Relaxed structures from a DFT study of Nb on Ge's site in Ge (Fd-3m); Nb relaxed off the site, like an interstitial beside a vacancy

They can include metastable forms, forms that only their symmetry keeps from distorting, and reference structures, such as a clean host or a free molecule. Many lattices were held, and may come from another functional.

A supercell with the defect (63 Ge and 1 Nb atoms, charge +1), relaxed in r2SCAN:
64
Lattice="0 0 11.3609 0 -11.3609 0 11.3609 0 0" pbc="T T T"
Ge 3.379 -7.982 0.632
Ge 6.395 -10.651 0.682
Ge 9.263 -7.834 0.72
Ge 0.711 -4.965 0.683
Ge 6.353 -5.006 0.71
Ge 3.523 -2.096 0.721
Ge 9.24 -2.121 0.651
Ge 10.752 -9.319 2.031
Ge 2.039 -0.604 2.031
Nb 10.777 -0.582 1.978
Ge 4.912 -9.271 2.082
Ge 2.09 -6.448 2.083
Ge 7.814 -6.406 2.116
Ge 4.952 -3.546 2.115
Ge 10.615 -3.621 2.153
Ge 7.738 -0.748 2.152
Ge 3.529 -10.685 3.544
Ge 0.674 -7.832 3.544
Ge 6.333 -7.815 3.482
Ge 3.545 -5.027 3.482
Ge 9.141 -10.648 3.616
Ge 9.189 -4.993 3.584
Ge 0.714 -2.218 3.617
Ge 6.365 -2.173 3.584
Ge 2.134 -9.226 4.946
Ge 7.74 -9.149 4.994
Ge 4.963 -6.397 4.958
Ge 10.657 -6.365 4.977
Ge 2.212 -3.619 4.995
Ge 7.799 -3.56 5.004
Ge 4.995 -0.704 4.978
Ge 10.635 -0.725 5.04
Ge 6.427 -10.658 6.428
Ge 0.73 -10.629 6.388
Ge 3.548 -7.811 6.374
Ge 9.224 -7.768 6.374
Ge 6.376 -4.984 6.397
Ge 0.702 -4.933 6.428
Ge 3.593 -2.135 6.376
Ge 9.211 -2.148 6.438
Ge 4.989 -9.207 7.801
Ge 10.635 -9.186 7.76
Ge 2.154 -6.37 7.8
Ge 7.803 -6.377 7.826
Ge 4.986 -3.557 7.826
Ge 2.173 -0.725 7.761
Ge 10.691 -3.461 7.888
Ge 7.899 -0.668 7.889
Ge 3.553 -10.637 9.177
Ge 0.723 -7.806 9.176
Ge 6.398 -7.813 9.246
Ge 3.547 -4.961 9.246
Ge 9.268 -4.964 9.226
Ge 6.398 -2.093 9.227
Ge 9.39 -10.609 9.309
Ge 0.748 -1.968 9.31
Ge 1.865 -9.492 10.554
Ge 7.846 -9.23 10.643
Ge 10.668 -6.409 10.635
Ge 7.781 -3.581 10.608
Ge 2.129 -3.513 10.643
Ge 4.95 -0.694 10.635
Ge 4.892 -6.467 10.655
Ge 11.271 -0.086 10.789

A supercell with the defect (215 Ge and 1 Nb atoms, charge +1), relaxed in r2SCAN:
216
Lattice="0 0 17.0413 0 -17.0413 0 17.0413 0 0" pbc="T T T"
Ge 3.371 -13.672 0.645
Ge 6.376 -16.338 0.695
Ge 12.089 -16.32 0.694
Ge 9.227 -13.493 0.699
Ge 14.952 -13.523 0.719
Ge 0.704 -10.669 0.696
Ge 6.332 -10.71 0.693
Ge 12.083 -10.66 0.703
Ge 3.548 -7.817 0.698
Ge 9.215 -7.828 0.707
Ge 14.917 -7.815 0.701
Ge 6.385 -4.962 0.702
Ge 12.074 -4.968 0.727
Ge 0.725 -4.947 0.693
Ge 3.52 -2.088 0.725
Ge 9.226 -2.127 0.702
Ge 14.92 -2.113 0.673
Ge 16.45 -15.018 2.02
Ge 2.035 -0.594 2.035
Nb 16.46 -0.594 1.986
Ge 4.916 -14.94 2.098
Ge 10.65 -14.914 2.116
Ge 2.1 -12.125 2.1
Ge 7.787 -12.087 2.117
Ge 13.521 -12.075 2.118
Ge 4.952 -9.252 2.119
Ge 10.645 -9.245 2.121
Ge 16.334 -9.237 2.119
Ge 2.125 -6.391 2.116
Ge 7.797 -6.395 2.123
Ge 13.481 -6.413 2.126
Ge 10.628 -3.558 2.126
Ge 4.97 -3.52 2.118
Ge 7.804 -0.704 2.12
Ge 16.298 -3.623 2.174
Ge 13.41 -0.75 2.169
Ge 3.521 -16.363 3.54
Ge 9.225 -16.328 3.537
Ge 0.675 -13.526 3.538
Ge 6.351 -13.509 3.518
Ge 12.06 -13.471 3.517
Ge 3.533 -10.69 3.52
Ge 9.213 -10.66 3.534
Ge 14.913 -10.646 3.548
Ge 0.713 -7.817 3.536
Ge 6.383 -7.829 3.534
Ge 3.574 -4.984 3.513
Ge 6.399 -2.128 3.548
Ge 14.815 -16.338 3.626
Ge 12.056 -7.824 3.551
Ge 9.22 -4.986 3.551
Ge 14.871 -5.013 3.59
Ge 0.721 -2.215 3.63
Ge 12.023 -2.17 3.595
Ge 7.791 -14.91 4.946
Ge 2.129 -9.248 4.946
Ge 2.129 -14.91 4.957
Ge 13.442 -14.837 5.022
Ge 4.959 -12.08 4.957
Ge 10.639 -12.065 4.963
Ge 16.33 -12.068 4.962
Ge 7.803 -9.236 4.964
Ge 13.488 -9.231 4.97
Ge 4.976 -6.4 4.963
Ge 10.641 -6.399 4.974
Ge 16.335 -6.412 4.977
Ge 2.213 -3.605 5.025
Ge 7.812 -3.551 4.97
Ge 13.462 -3.575 4.996
Ge 4.975 -0.713 4.965
Ge 10.627 -0.702 4.979
Ge 16.308 -0.739 5.046
Ge 0.72 -16.319 6.397
Ge 6.395 -16.327 6.387
Ge 12.058 -16.343 6.398
Ge 3.546 -13.495 6.383
Ge 9.214 -13.492 6.368
Ge 14.929 -13.465 6.412
Ge 6.383 -10.659 6.376
Ge 0.713 -10.649 6.385
Ge 12.063 -10.649 6.385
Ge 3.548 -7.825 6.369
Ge 9.222 -7.819 6.389
Ge 14.905 -7.815 6.398
Ge 0.697 -4.982 6.397
Ge 6.394 -4.976 6.384
Ge 12.052 -4.99 6.414
Ge 14.87 -2.167 6.427
Ge 3.577 -2.111 6.414
Ge 9.227 -2.133 6.4
Ge 4.973 -14.905 7.803
Ge 10.637 -14.898 7.802
Ge 16.331 -14.907 7.821
Ge 2.134 -12.065 7.803
Ge 7.809 -12.067 7.802
Ge 13.478 -12.056 7.819
Ge 4.972 -9.23 7.801
Ge 10.647 -9.229 7.813
Ge 16.336 -9.22 7.813
Ge 2.144 -6.401 7.805
Ge 7.811 -6.391 7.813
Ge 13.492 -6.393 7.827
Ge 4.986 -3.561 7.822
Ge 16.337 -3.555 7.828
Ge 10.647 -3.546 7.826
Ge 2.128 -0.707 7.82
Ge 7.82 -0.704 7.816
Ge 13.482 -0.701 7.83
Ge 3.56 -16.323 9.224
Ge 9.251 -16.331 9.242
Ge 14.914 -16.327 9.237
Ge 0.718 -13.48 9.225
Ge 6.397 -13.488 9.223
Ge 12.057 -13.487 9.225
Ge 9.228 -10.65 9.227
Ge 3.553 -10.644 9.222
Ge 14.911 -10.634 9.224
Ge 0.709 -7.793 9.241
Ge 6.39 -7.812 9.227
Ge 12.07 -7.812 9.238
Ge 3.555 -4.981 9.228
Ge 9.23 -4.97 9.238
Ge 14.913 -4.971 9.248
Ge 0.714 -2.128 9.237
Ge 6.407 -2.127 9.229
Ge 12.071 -2.128 9.249
Ge 2.137 -14.902 10.64
Ge 7.821 -14.904 10.646
Ge 13.479 -14.902 10.641
Ge 4.979 -12.061 10.641
Ge 16.332 -12.05 10.632
Ge 2.137 -9.219 10.647
Ge 2.137 -3.557 10.644
Ge 4.985 -0.706 10.634
Ge 10.645 -12.063 10.655
Ge 7.812 -9.226 10.65
Ge 13.492 -9.223 10.66
Ge 4.977 -6.393 10.657
Ge 10.655 -6.385 10.657
Ge 16.342 -6.362 10.684
Ge 7.818 -3.546 10.661
Ge 13.506 -3.535 10.667
Ge 10.679 -0.698 10.686
Ge 16.343 -0.695 10.655
Ge 14.897 -13.463 12.026
Ge 3.575 -2.142 12.031
Ge 0.727 -16.316 12.065
Ge 6.402 -16.33 12.055
Ge 12.12 -16.322 12.117
Ge 3.561 -13.482 12.053
Ge 9.234 -13.489 12.077
Ge 0.713 -10.641 12.057
Ge 6.395 -10.647 12.07
Ge 12.072 -10.646 12.075
Ge 3.552 -7.807 12.078
Ge 9.234 -7.806 12.071
Ge 14.92 -7.804 12.078
Ge 6.396 -4.969 12.075
Ge 12.082 -4.961 12.073
Ge 0.717 -4.924 12.115
Ge 9.239 -2.12 12.081
Ge 14.932 -2.109 12.085
Ge 16.32 -14.856 13.43
Ge 2.18 -0.719 13.435
Ge 4.989 -14.901 13.465
Ge 10.659 -14.905 13.5
Ge 2.142 -12.057 13.468
Ge 7.812 -12.064 13.497
Ge 13.489 -12.07 13.486
Ge 4.976 -9.229 13.497
Ge 10.654 -9.22 13.493
Ge 16.335 -9.231 13.494
Ge 2.134 -6.379 13.5
Ge 7.819 -6.385 13.494
Ge 13.505 -6.372 13.496
Ge 4.969 -3.549 13.487
Ge 10.671 -3.537 13.497
Ge 7.807 -0.704 13.494
Ge 16.369 -3.448 13.556
Ge 13.593 -0.671 13.559
Ge 3.557 -16.319 14.854
Ge 9.232 -16.326 14.909
Ge 0.729 -13.496 14.857
Ge 6.384 -13.492 14.906
Ge 12.087 -13.498 14.917
Ge 3.552 -10.661 14.905
Ge 14.918 -10.663 14.907
Ge 9.238 -10.649 14.913
Ge 0.717 -7.811 14.91
Ge 6.394 -7.805 14.912
Ge 12.085 -7.803 14.911
Ge 3.546 -4.956 14.918
Ge 9.242 -4.959 14.911
Ge 14.958 -4.95 14.902
Ge 6.381 -2.126 14.908
Ge 12.095 -2.086 14.906
Ge 15.087 -16.292 14.981
Ge 0.743 -1.96 14.986
Ge 1.87 -15.187 16.235
Ge 7.802 -14.912 16.327
Ge 13.538 -14.913 16.317
Ge 4.873 -12.168 16.33
Ge 10.658 -12.075 16.328
Ge 16.347 -12.096 16.308
Ge 7.779 -9.261 16.328
Ge 2.128 -9.242 16.327
Ge 13.498 -9.236 16.324
Ge 4.965 -6.384 16.329
Ge 10.648 -6.393 16.326
Ge 16.341 -6.386 16.337
Ge 13.484 -3.561 16.294
Ge 2.131 -3.5 16.317
Ge 7.807 -3.544 16.323
Ge 4.95 -0.695 16.309
Ge 10.652 -0.7 16.336
Ge 16.964 -0.07 16.471

A supercell with the defect (63 Ge and 1 Nb atoms, charge +1), relaxed in HSE06 with r2SCAN's correction to the forces for the k-mesh:
64
Lattice="0 0 11.3504 0 -11.3504 0 11.3504 0 0" pbc="T T T"
Ge 3.375 -7.976 0.63
Ge 9.24 -2.114 0.648
Ge 6.395 -10.639 0.679
Ge 9.263 -7.832 0.716
Ge 0.712 -4.958 0.679
Ge 6.35 -5.002 0.707
Ge 3.52 -2.091 0.715
Ge 10.755 -9.322 2.022
Ge 2.027 -0.597 2.024
Nb 10.763 -0.593 1.988
Ge 4.909 -9.261 2.079
Ge 2.088 -6.438 2.079
Ge 7.81 -6.402 2.112
Ge 4.949 -3.536 2.112
Ge 10.605 -3.614 2.153
Ge 7.739 -0.739 2.153
Ge 3.526 -10.674 3.536
Ge 0.677 -7.826 3.534
Ge 6.329 -7.806 3.475
Ge 3.547 -5.021 3.473
Ge 9.135 -10.628 3.61
Ge 9.179 -4.988 3.579
Ge 0.711 -2.223 3.613
Ge 6.367 -2.169 3.576
Ge 2.133 -9.214 4.939
Ge 7.733 -9.131 4.993
Ge 4.96 -6.387 4.951
Ge 10.649 -6.356 4.968
Ge 2.217 -3.612 4.99
Ge 7.793 -3.554 4.999
Ge 4.994 -0.698 4.968
Ge 10.624 -0.721 5.026
Ge 0.733 -10.62 6.375
Ge 6.427 -10.646 6.42
Ge 3.549 -7.803 6.365
Ge 9.223 -7.757 6.368
Ge 6.373 -4.979 6.389
Ge 0.705 -4.926 6.419
Ge 3.597 -2.129 6.366
Ge 9.207 -2.144 6.427
Ge 4.984 -9.194 7.792
Ge 10.629 -9.178 7.752
Ge 2.152 -6.363 7.791
Ge 7.799 -6.366 7.818
Ge 4.983 -3.549 7.818
Ge 2.171 -0.721 7.751
Ge 10.684 -3.451 7.88
Ge 7.897 -0.664 7.882
Ge 3.553 -10.627 9.164
Ge 0.723 -7.799 9.165
Ge 6.396 -7.804 9.234
Ge 3.547 -4.957 9.233
Ge 9.265 -4.957 9.214
Ge 6.396 -2.088 9.215
Ge 9.392 -10.599 9.304
Ge 0.752 -1.962 9.301
Ge 1.861 -9.486 10.542
Ge 7.842 -9.219 10.631
Ge 4.887 -6.461 10.643
Ge 10.659 -6.401 10.624
Ge 7.776 -3.574 10.595
Ge 2.128 -3.507 10.63
Ge 4.947 -0.689 10.624
Ge 11.272 -0.078 10.794

A supercell with the defect (63 Ge and 1 Nb atoms, charge +1), relaxed in PBEsol with r2SCAN's correction to the forces for the k-mesh:
64
Lattice="0 0 11.4023 0 -11.4023 0 11.4023 0 0" pbc="T T T"
Ge 3.417 -7.987 0.633
Ge 9.296 -2.108 0.581
Ge 6.427 -10.688 0.683
Ge 9.328 -7.883 0.72
Ge 0.716 -4.977 0.683
Ge 6.385 -5.019 0.72
Ge 3.521 -2.076 0.72
Ge 10.863 -9.401 1.976
Nb 10.767 -0.637 2.046
Ge 2 -0.538 1.976
Ge 4.942 -9.292 2.089
Ge 2.109 -6.459 2.089
Ge 7.867 -6.431 2.115
Ge 10.655 -3.605 2.146
Ge 4.969 -3.534 2.115
Ge 7.795 -0.745 2.146
Ge 3.531 -10.717 3.526
Ge 0.687 -7.873 3.526
Ge 6.37 -7.833 3.489
Ge 3.571 -5.034 3.489
Ge 9.199 -10.64 3.611
Ge 9.237 -5.001 3.587
Ge 0.764 -2.205 3.611
Ge 6.403 -2.168 3.587
Ge 2.143 -9.257 4.957
Ge 7.765 -9.169 5.026
Ge 4.983 -6.417 4.975
Ge 10.707 -6.397 4.977
Ge 2.231 -3.636 5.026
Ge 7.828 -3.573 5.015
Ge 5.004 -0.693 4.977
Ge 10.677 -0.724 5.036
Ge 0.735 -10.67 6.404
Ge 6.438 -10.698 6.449
Ge 3.562 -7.842 6.394
Ge 9.282 -7.8 6.406
Ge 0.706 -4.966 6.449
Ge 6.402 -5.002 6.418
Ge 9.25 -2.154 6.444
Ge 3.604 -2.123 6.406
Ge 4.995 -9.235 7.84
Ge 10.691 -9.232 7.813
Ge 2.165 -6.405 7.84
Ge 2.168 -0.71 7.813
Ge 7.835 -6.399 7.85
Ge 5.002 -3.565 7.85
Ge 10.73 -3.476 7.902
Ge 7.924 -0.67 7.902
Ge 3.538 -10.647 9.247
Ge 0.757 -7.866 9.247
Ge 9.415 -10.672 9.346
Ge 6.429 -7.84 9.279
Ge 3.564 -4.975 9.279
Ge 9.313 -4.986 9.251
Ge 6.418 -2.091 9.251
Ge 0.732 -1.989 9.346
Ge 7.799 -3.602 10.628
Ge 1.851 -9.549 10.722
Ge 7.88 -9.263 10.681
Ge 4.924 -6.476 10.692
Ge 10.716 -6.437 10.67
Ge 2.138 -3.521 10.681
Ge 4.964 -0.685 10.67
Ge 11.222 -0.178 10.884
